First-principles data

[PBE] rock salt rubidium chloride [Fm3̄m, No. 225]: heat of formation = -2.0 eV per atom [experimental value: formation enthalpy -430.5 kJ/mol (298 K)]
[PBEsol] LuAlO₃ (LuAP) [C2/m, No. 12] (remark: doubtful: it includes the strain energy of another functional's geometry): heat of formation = -3.2 eV per atom
[LDA] Al₃GaIn₄N₈ [Cm, No. 8] (remark: doubtful: it includes the strain energy of another functional's geometry): heat of formation = -0.8 eV per atom
[LDA] MoW₂VSi₈ [P2/m, No. 10] (remark: doubtful: it includes the strain energy of another functional's geometry): heat of formation = -0.5 eV per atom
[MACE-MPA-0 (machine-learned potential)] GaCd₂CuSe₄ [Cm, No. 8]: heat of formation = -0.5 eV per atom
[PBEsol] WSiC₂ [P4̄m2, No. 115]: heat of formation = 0.5 eV per atom
[PET-MAD-S 1.6 (machine-learned potential)] GaIn₂P₃ [Imm2, No. 44]: heat of formation = -0.4 eV per atom
[PET-OMat-S (machine-learned potential)] Al₆AgCo₃Ni₂ [P3̄m1, No. 164]: heat of formation = -0.5 eV per atom
[PBE+rVV10L] TiOTe [P3m1, No. 156]: heat of formation = -1.7 eV per atom
[SevenNet-0 (machine-learned potential)] Al₂GaScO₆ [R3, No. 146]: heat of formation = -2.8 eV per atom
[LDA] PtSn₄Te₁₀ [P3̄m1, No. 164] (remark: doubtful: it includes the strain energy of another functional's geometry): heat of formation = -0.2 eV per atom
[MACE-MPA-0 (machine-learned potential)] Ge₃TiO₈ [P4̄3m, No. 215]: heat of formation = -1.7 eV per atom
[PBE] MoHfCN [R3m, No. 160]: heat of formation = -0.8 eV per atom
[LDA] TlYO₃ [R32, No. 155]: heat of formation = -2.5 eV per atom
[PBE+D3] SnGe₂SiO₈ [Immm, No. 71] (remark: doubtful: it includes the strain energy of another functional's geometry): heat of formation = -1.7 eV per atom
[SevenNet-l3i5+D3(BJ) (machine-learned potential)] Ag₃AsSe₃ [R3c, No. 161]: heat of formation = -0.1 eV per atom [experimental value: formation enthalpy -0.1507 eV/atom (powder, 298 K, EMF with solid electrolyte)]